C10H7BrClNO (P-1): calculated and measured properties

Volume: calculated: r2SCAN+rVV10 11.3 Å³/atom | expt.: 12.22 Å³/atom (291 K, diffraction)